First-principles data

1. Al3As2BP2 [Fmm2]: PBEsol (remark: doubtful) static permittivity 12
2. InBN2 [P-4m2]: PBEsol (remark: doubtful) static permittivity 18
3. CsIrSe2 [P-3m1]: PBEsol static permittivity 13
4. CdLi2Se2SnTe2 [C2]: PBEsol (remark: doubtful) static permittivity 11
5. ORb [Cmce]: r2SCAN+D3(BJ)-ATM static permittivity 6
6. GeO4Zr [Cmmm], -3% biaxial strain in the (001) plane: r²SCAN static permittivity 23
7. GeHf2O8Si [I-4m2]: PBEsol static permittivity 13
8. CdTe3Zn2 [Cm]: PBEsol (remark: doubtful) static permittivity 12
9. Cs3RbAu2AsP [Pm], on the lattice of Cs3KAu2AsP: r²SCAN (remark: doubtful) static permittivity 12
10. O2Si [Pnma]: r²SCAN static permittivity 8 [expt.: O2Si (MFI zeolite, Pnma): static permittivity 2.7 (pure-silica zeolite, polycrystalline in situ film)]
11. ClCsF6 [R-3], -1.6% biaxial strain in the (0001) plane: r2SCAN+D3(BJ)-ATM static permittivity 8
12. CdMg2Te3 [Cc]: r²SCAN static permittivity 8
13. H6Na2Pd [Fm-3m], +3% uniaxial strain along [001], other dimensions held: PBEsol static permittivity 8
14. NbO4Sc [C2/c], on the lattice of LuNbO4: r²SCAN static permittivity 36
15. ClH4K5 [Immm]: r²SCAN static permittivity 8
16. Au2InO6Sc [P2/m]: PBEsol (remark: doubtful) static permittivity 17
17. Ca3GeO8Sr3 [C2/m], -3% biaxial strain in the (001) plane: PBEsol static permittivity 21
18. ZnAl2O4 spinel [Fd-3m], -0.75% uniaxial strain along [111]: r2SCAN+D3(BJ) static permittivity 8 [expt.: unstrained ZnAl2O4 (Fd-3m): static permittivity 8.5 (microwave dielectric measurement)]
19. Mg2CdZnS4 [I-42m]: PBEsol static permittivity 8
20. GeO4Sr2 [Ama2], -1% biaxial strain in the (010) plane: PBEsol static permittivity 13
21. ordered MgS0.2Te0.8 [I-4]: r²SCAN static permittivity 7
22. PdRb2Se2 [Immm]: r²SCAN static permittivity 9
23. Lu2O2S [P-3m1]: PBEsol static permittivity 14
24. Cl6Li2RbY [R-3], at 4 GPa: PBEsol static permittivity 7